Calculated properties

Task: estimate the PBEsol result for a freestanding sheet of SnPtS4 (both in-plane lattice constants changed by +3.6%).
Answer: computed band gap 1.35 eV

Task: estimate the PET-OMat-S (machine-learned potential) result for ordered Sc0.25Al0.75N (space group Cm) ((100) in-plane biaxial strain of +2%).
Answer: average volume per atom 11.8 Å³/atom

Q: What does PBEsol give for HfVO4 (space group I-4m2) (initialized in the F222 phase)?
A: The density of states within about 0.2 eV of the Fermi energy is 0.553 states/eV per atom, the DOS spin polarization near EF is 94.30 %, the largest on-site spin moment is 0.996 μ_B and the ΔE (vs. I-4m2 phase) is 0.16 meV/atom.

Q: What does PBE+D3(BJ) give for ordered ZnS0.4Se0.6 (space group I-4m2)?
A: The hole eff. mass (directional harmonic avg.) is 0.284 m0.

Task: estimate the PBEsol result for LaNi2Ge2 (space group I4/mmm).
Answer: average volume per atom 16.9 Å³/atom

Task: estimate the PBEsol result for sodium ferrite (space group R-3m) (moments aligned ferromagnetically) (remark: doubtful: the run may have ended in a false, metastable or unconverged electronic or spin state).
Answer: total magnetic moment per atom 0.00 μ_B/atom

Q: What does PBE give for ordered Hg0.125Zn0.875Se0.5S0.5 (space group Pm)?
A: The electron effective mass m* is 0.11 m0.

Task: estimate the PBEsol result for InGa3Al2P6 (space group P-4m2).
Answer: computed band gap 1.29 eV

Q: What does PBE give for Nb3Sb (space group Pm-3n)?
A: The mass density is 8.971 g/cm³, the mean nearest-neighbour distance is 2.724 Å, the lattice parameter a is 5.293 Å and the mean Sb-site bond distance (CN = 12) is 2.959 Å.
When it is measured, the density is 8.83 g/cm³ (β-W) and a = 5.26 Å (powder).

Task: estimate the PET-OMat-S (machine-learned potential) result for Be12Ta (space group I4/mmm).
Answer: E_form -0.17 eV per atom

Q: What does PBE give for norsethite BaMgC2O6 (space group R-3m) ((10-10) in-plane biaxial strain of +0.75%)?
A: The average volume per atom is 12.7 Å³/atom.
Measurements on unstrained BaMgC2O6 (R-3m) find a volume of 12.21 Å³/atom (diffraction).

Q: What does PBE+D3(BJ) give for CdSnZn2O4 (space group Imm2) (at 5 GPa)?
A: The average volume per atom is 13.8 Å³/atom.

Q: What does MACE-MPA-0 (machine-learned potential) give for NaNdZr2O6 (space group Fm-3m)?
A: The bulk modulus B is 168 GPa.

Q: What does r2SCAN+D4 give for elemental selenium (space group Pm-3m)?
A: The average volume per atom is 22.0 Å³/atom.
As measured, Se (P21/c) has a volume of 30.28 Å³/atom (diffraction).

Task: estimate the PBEsol result for MgNiTi4O8 (space group F-43m).
Answer: lattice parameter a 8.388 Å, mass density 4.530 g/cm³ and mean nearest-neighbour distance 1.969 Å

Task: estimate the HSE06@PBE result for antimony sulfide iodide (space group Pnma).
Answer: computed Eg (direct) 2.326 eV
Measurements on it find a smallest direct gap of 1.88 eV (paraelectric, along c, 298 K, E parallel to c, absorption edge).